{"compound": "Ba2Sn", "space_group": "Fm-3m", "method": "r2SCAN+rVV10", "volume [Å³ per atom]": 48.8}
{"compound": "Li3Co2(PO4)(P2O7)", "space_group": "P1", "method": "r2SCAN", "magnetic moment [μB per atom]": 0.00}
{"compound": "BaMoO3(SeO3)", "space_group": "P2_1/c", "method": "r2SCAN+rVV10", "volume [Å³ per atom]": 14.6}
{"compound": "NaInS2", "space_group": "R-3m", "method": "HSE06", "volume [Å³ per atom]": 21.0, "experiment": "volume 20.76 Å³/atom (diffraction)"}
{"compound": "CrTiCl4", "space_group": "C2/c", "system": "transition: Néel", "method": "r2SCAN+U+rVV10 fit to orders", "Curie-Weiss temperature by the fit to orders [K]": -151}
{"compound": "KMgPd2H6", "space_group": "Fm-3m", "method": "r2SCAN", "formation energy [eV per atom]": -0.19}
{"compound": "LiCoSO3F3", "space_group": "P-1", "system": "element: Li", "method": "r2SCAN+U", "mean binding energy of the Li [eV per atom]": 5.13, "mean voltage for removing all the Li [V]": 5.13, "swelling with the Li, against the emptied crystal [%]": 4.7, "energy above rivals with all the Li removed [meV per atom]": 52, "mean voltage of taking out all its Li [V]": 5.13}
{"compound": "NaSrAs", "space_group": "P-62m", "method": "r2SCAN", "formation energy [eV per atom]": -1.07}